DFT results

We ran PBE+U on monoclinic In2Ti3VO9 (C2/m) and found that its largest on-site spin moment is 1.030 μB.
When tetragonal Fe9Pt2Pd (P4/mmm) is calculated with revTPSS, the D(E) averaged from about 0.4 eV below to about 0.4 eV above EF is 1.022 states/eV per atom, the spin polarisation of the electronic states near the Fermi level is -64.14 % and the largest on-site spin moment is 2.738 μB.
We ran HSEsol on GaAlN2 (P4/mmm) and found that its calculated minimum direct energy gap is 3.571 eV.
When a two-dimensional (2D) nanosheet of ordered GaSe0.5S0.5 (biaxial in-plane strain ε = +2%) is calculated with PBE+SOC, the IP is 5.91 eV.
When rhombohedral ordered HgSe0.5Te0.5 (R3m) (fixed Cd2SeTe cell) is calculated with DFT-PBEsol (remark: without LO-TO splitting), the highest Γ-point phonon frequency is 169 1/cm.
When orthorhombic LiFeZr2O6 (Pmm2) (under 8 GPa pressure) is calculated with hybrid DFT (HSE06), the net spin moment is 0.50 μB/atom.
When NaLiTaNbO6 (R3) (+1.2% biaxial strain in the (0001) plane) is calculated with HSE06@PBE, the calculated minimum direct energy gap is 5.052 eV.
When monoclinic Sn7ZnO8 (Cm) ([100] axis strained uniaxially by -2%) is calculated with rev-vdW-DF2, the CBM effective mass is 0.46 m₀.
When Li2VNbO6 (R3) is calculated with PET-MAD-S 1.6 (machine-learned potential) (remark: without LO-TO splitting), the highest Γ-point phonon frequency is 889 1/cm.
We ran SevenNet-0 (machine-learned potential) on cubic NaBaTiBiO6 (F-43m) and found that its lowest zone-center optical phonon frequency (negative if imaginary) is -82.62 1/cm.
We ran optB88-vdW on Nb2SSe2Te (P3m1) and found that its D(E) averaged from about 0.2 eV below to about 0.2 eV above EF is 1.026 states/eV per atom.
We ran DFT-PBE on monoclinic LiScN2O7 (C2) and found that its mean distance d_avg of the 4 nearest atoms from the N site is 1.427 Å.
When tetragonal Sr2AlNbO6 (P4/mmm) (+0.8% equibiaxial strain in (001)) is calculated with CHGNet 0.3.0+D3(BJ) (machine-learned potential), the volume per atom is 12.4 Å3/atom.
When a two-dimensional (2D) nanosheet of TlBr is calculated with hybrid DFT (HSE06), the calculated minimum direct energy gap is 3.806 eV.
We ran SevenNet-0 (machine-learned potential) on orthorhombic SnGe2O6 (C222) and found that its volume per atom is 18.7 Å3/atom.
We ran MACE-MPA-0 (machine-learned potential) on rhombohedral HfGeO4 (R-3m) and found that its isotropic shear modulus μ (Hill approximation) is 79.67 GPa, its Young's modulus E in the Hill approximation is 213.2 GPa, its elastic constant C11 is 333.1 GPa, its elastic constant C12 is 156.3 GPa, its elastic constant C13 is 189.0 GPa and its elastic constant C33 is 246.8 GPa.
When SnSi4Ge5 (Cm) is calculated with PET-OMat-S (machine-learned potential), the bulk modulus B0 is 65 GPa.
We ran MACE-MPA-0+D3(BJ) (machine-learned potential) on trigonal TiPBr (P3m1) (-0.5% equibiaxial strain in (0001)) and found that its volume per atom is 22.5 Å3/atom.
We ran DFT-PBE on orthorhombic Y2GaIn2As (Amm2) (under 1 GPa pressure) and found that its maximum distance from As to its first-shell neighbors is 3.246 Å and its volume change is -1.553 %.
We ran DFT (LDA) on Ga4TeSe2S (P3m1) (-1.2% biaxial strain in the (0001) plane) and found that its volume per atom is 23.6 Å3/atom.
When hexagonal Ta2CP (P63/mmc) is calculated with DFT (r2SCAN), the E_f is -0.84 eV per atom.
When Pb3SeTe2 (C2/m) (C2/m order) is calculated with DFT-PBEsol, the E_f is -0.42 eV per atom.
We ran PET-OMat-S+D3(BJ) (machine-learned potential) on monoclinic ordered Hf0.25Zr0.5Ti0.25O2 (Cm) (ε_biax = +1.5% in the (010) plane, all other strains zero) and found that its strain energy is 7.543 meV/atom and its average in-plane stress (tensile positive) is 5.724 GPa.
We ran revPBE on a sheet of GeBi2Te4 (-0.5% uniaxial strain in its plane, at right angles to a shortest lattice vector) (remark: doubtful) and found that its CBM depth below vacuum is 4.22 eV.
We ran DFT-PBEsol on hexagonal ZrAlInC (P-6m2) and found that its volume per atom is 16.4 Å3/atom.
We ran DFT-PBEsol on tetragonal Sr2BiH (P4/mmm) and found that its volume per atom is 30.4 Å3/atom.
When monoclinic TeSe11 (C2) (+2.4% equibiaxial strain in (001)) is calculated with PBE+D3(BJ), the maximum distance from Se to its first-shell neighbors is 2.620 Å and the lattice strain Δd/d0 of the (001) planes is -1.335 %.
We ran PBE+D3 on orthorhombic In2GaSb3 (C2221) and found that its E_f is -0.13 eV per atom.
When VAl3O6 (R3) is calculated with DFT-PBE, the E_f is -2.73 eV per atom.
We ran MACE-MPA-0 (machine-learned potential) on NbZrTaO6 (P3m1) (remark: without LO-TO splitting) and found that its highest Γ-point phonon frequency is 530 1/cm.
When zinc-blende GaSb (F-43m) is calculated with PET-MAD-S 1.6+D3(BJ) (machine-learned potential), the isotropic shear modulus μ (Hill approximation) is 28.93 GPa, the Young's modulus E in the Hill approximation is 73.05 GPa, the elastic constant C11 is 77.04 GPa, the elastic constant C12 is 38.43 GPa, the elastic constant C44 is 37.93 GPa and the Poisson's ratio (Voigt–Reuss–Hill average) is 0.263. In experiments on it, the shear modulus is 34 GPa (polycrystal, 298 K), the Young's modulus is 88 GPa (zincblende, isotropic polycrystal average), the C11 is 88.4 GPa (cubic, single crystal), the C12 is 40.33 GPa (single crystal, 293 K, ultrasonic), the C44 is 43.16 GPa (single crystal, 298 K) and the Poisson's ratio is 0.248 (isotropic average of measured elastic constants).
When orthorhombic ordered Ta0.75Nb0.25C (Cmmm) ([010] axis strained uniaxially by -1%) is calculated with DFT-PBE, the lattice parameter a is 6.347 Å, the cell parameter along the b axis is 8.859 Å, the c is 3.175 Å, the mass per unit volume is 12.72 g cm⁻³, the mean nearest-neighbor separation is 2.213 Å and the shortest C nearest-neighbour distance is 2.206 Å.